Simulation summary

* Cs2AuAs [Cmcm], under biaxial strain of -0.75% in the (001) plane: PET-MAD-S 1.6 (machine-learned potential) volume per atom 37 A^3/atom
* Bi2O2Te [I4/mmm]: r²SCAN+D3(BJ)-ATM volume per atom 20 A^3/atom
* FeRuPt4 [Cmmm]: HSEsol (remark: doubtful) volume per atom 14 A^3/atom
* MnHgS2 [Pmc2_1]: DFT-HSE06 (remark: not the ground state) volume per atom 24 A^3/atom
* GeSi3 [Cm]: DFT-r2SCAN volume per atom 21 A^3/atom
* TiAuGa2 [P4/mmm]: DFT-r2SCAN volume per atom 16 A^3/atom
* LaAs2 [P2_1/c]: DFT-PBEsol volume per atom 24 A^3/atom [experimental value: LaAs2 (Cc): volume = 24.90 Å³/atom (295 K, diffraction)]
* CdMg3TeSSe2 [Amm2]: DFT-PBEsol volume per atom 27 A^3/atom